Computed values

r2SCAN run on chalcopyrite cadmium germanium phosphide finished: crystal density = 4.56 g cm⁻³, energy relative to competing phases = -17 meV atom⁻¹; vs experimental value: density = 4.48 g/cm³ (chalcopyrite)
linear response in PBEsol run on CaYRh4 in F-43m finished: electron-phonon interaction constant λ = 0.42
r2SCAN+rVV10 run on TlLaSnTe3 in Imm2 finished: crystal density = 6.65 g cm⁻³, energy relative to competing phases = 35 meV atom⁻¹, cohesive energy of the solid = 3.87 eV/atom
PBEsol run on MgPd5Se in P4/mmm finished: electrical resistivity of a square nanowire 8 nm wide at room temperature = 39.2 μΩ-cm
r2SCAN run on rubidium tetrafluorobromate(III) (RbBrF4) in I4/mcm finished: total magnetic moment per atom = 0.00 Bohr magnetons per atom
HSE06 run on vacancy-ordered double perovskite cesium hexachlorogermanate finished: total magnetic moment per atom = 0.00 Bohr magnetons per atom
r2SCAN+rVV10 run on LiHg2InTe4 in I-42m finished: wavenumber of the softest optical phonon = 23 cm-1, highest zone-centre phonon wavenumber with the longitudinal-optical (LO) correction = 329 cm-1
HSE06 run on Rb2MgGeBr6 in Pc finished: theoretical min. direct gap = 2.67 eV
HSE06 run on α-BiB3O6 in C2 finished: theoretical min. direct gap = 5.85 eV, theoretical fundamental gap including spin–orbit effects = 4.92 eV; vs experimental value: band gap = 4.55 eV (single crystal)
r2SCAN+rVV10 run on Nb3Ga2 in P4/mbm finished: hyperbolic bandwidth = 0.00 eV, chroma C* = 2, L* colour parameter = 76, CIELAB a* = 0.00, color coordinate b* = 2, lowest plasma energy ħω_p over all polarisations = 3.15 eV
r2SCAN run on Li2Be2SiTe5 in C2 finished: heat of formation = -0.55 eV/atom
r2SCAN+rVV10 run on Cs2Au2BrCl5 in I4mm finished: crystal density = 5.09 g cm⁻³, energy relative to competing phases = 7 meV atom⁻¹, cohesive energy of the solid = 2.99 eV/atom
r2SCAN+rVV10 run on LaH in R-3m finished: crystal density = 5.18 g cm⁻³, energy relative to competing phases = 120 meV atom⁻¹, cohesive energy of the solid = 3.73 eV/atom, D(E_F) = 0.66 per eV per atom
r2SCAN, from the optical spectrum run on ordered PdIn0.5Al0.5 in P4/mmm finished: free-carrier plasma frequency ω_p = 7.52 eV
r2SCAN+rVV10 run on CaTe2 in Pa-3 finished: crystal density = 4.61 g cm⁻³, energy relative to competing phases = 86 meV atom⁻¹, cohesive energy of the solid = 3.61 eV/atom
HSE06 run on Na2PdF4 in P2_1/c finished: theoretical min. direct gap = 3.55 eV
G0W0 with spin-orbit coupling run on MoO2Br2 in Cc finished: theoretical electronic band gap = 2.70 eV
r2SCAN+rVV10 run on Sb(SO4)F in P-1 finished: total magnetic moment per atom = 0.00 Bohr magnetons per atom
r2SCAN+rVV10 run on Hg2OCl in C2/m finished: V/N = 22.0 Å^3/atom; vs experimental value: Hg2OCl (C2/c): volume = 20.19 Å³/atom (diffraction)
time-dependent LDA run on MgBeAlCl7 in R3 finished: position of the main maximum of −Im(1/ε) in TD-DFT = 19.4 eV
r2SCAN+rVV10 run on Cs2RbAlCl6 in Fm-3m finished: crystal density = 3.18 g cm⁻³, energy relative to competing phases = 15 meV atom⁻¹, cohesive energy of the solid = 3.60 eV/atom
r2SCAN+rVV10, for the best-conducting or the mean polarisation run on LiMg3Pt2 in Pn-3m finished: energy of the lowest-lying plasmon mode for the most conducting or the mean polarization = 7.61 eV
HSE06 run on Cs2ScInI6 in P-3m1 finished: theoretical electronic band gap = 2.47 eV
r2SCAN+rVV10 run on Na4SnSb3 in Amm2 finished: energy relative to competing phases = 44 meV atom⁻¹, D(E_F) = 0.18 per eV per atom